First-principles data

1. BaBF5 (Pmn21): HSE06 calculated energy band gap 9.85 eV
2. BHfIr6Zr (#216), (001) biaxial strain, ε = +3%: AM05 calculated energy band gap 0.00 eV
3. Fe3Pd3Pt2 (#166), cell parameters taken from Co3Pt2Fe3: HSE06 calculated energy band gap 0.00 eV
4. C5H4As2O3Se2 (P-1), at 2 GPa: DD-RSH-CAM calculated energy band gap 3.02 eV
5. AuCs5O2Te (#123), -0.75% uniaxial strain parallel to [001]: HSE06 calculated energy band gap 2.20 eV
6. WTaTe4 (Cmm2), on the lattice of WTiTe4: HSE06 calculated energy band gap 0.00 eV
7. HfN2Zn (#141): TM calculated energy band gap 1.08 eV
8. MoN2Nb (#51): PBEsol calculated energy band gap 0.00 eV
9. AlTi6W5 (#71), +1.5% uniaxial strain parallel to [100]: PBEsol calculated energy band gap 0.00 eV
10. PbCu2TiS4 (I222), at 3 GPa: GW (G0W0 from r²SCAN) calculated energy band gap 0.66 eV
11. AsBaCdF (#129), +1.5% uniaxial strain parallel to [001]: HSE06 calculated energy band gap 1.75 eV
12. 3R-silver gallium oxide: HSE06 calculated energy band gap 2.03 eV; vs observed: band gap = 2.5 eV (3-layer polytype, powder, diffuse reflectance)
13. Ge3PtSr (#107), (001) biaxial strain, ε = -3%: rSCAN calculated energy band gap 0.00 eV; vs observed: unstrained Ge3PtSr (BaNiSn3 type, I4mm): band gap = 0 eV (a metal, no gap)
14. In2Al5GaTe4S4 (Cm), +3.6% biaxial strain in the (100) plane: r²SCAN+D3(BJ) calculated energy band gap 0.58 eV
15. H2N2SnTi (#99): r2SCAN calculated energy band gap 0.00 eV
16. LiH3N3C3Se3Cl (#160), under 4 GPa: B3LYP calculated energy band gap 1.99 eV
17. URuGa (P-62m), +0.75% uniaxial strain along [0001]: r2SCAN calculated energy band gap 0.00 eV; vs observed: unstrained URuGa (ZrNiAl type, P-62m): band gap = 0 eV (a metal, no gap)
18. Al3Ni4W (#139), cell parameters taken from WRu4Al3: HSE06 calculated energy band gap 0.00 eV
19. CrF2O (#123): LDA (remark: not the ground state) calculated energy band gap 0.00 eV
20. niobium tetratelluride (#124), (100) biaxial strain, ε = +1.5%: r2SCAN calculated energy band gap 0.00 eV; vs observed: unstrained NbTe4 (P4/mcc): band gap = 0 eV (metallic, no gap)
21. SSc2Te2 (#166), (0001) biaxial strain, ε = -1.6%: MGGAC (remark: doubtful: so small a gap may close between the k-points) calculated energy band gap 0.09 eV
22. Ge2SbScTe5 (#156), (0001) biaxial strain, ε = +1%: LDA calculated energy band gap 0.39 eV
23. Ag2CuGa2 (#107): vdW-DF3-opt1 calculated energy band gap 0.00 eV
24. In4Al2NSb5 (Pm): HSE06 calculated energy band gap 0.00 eV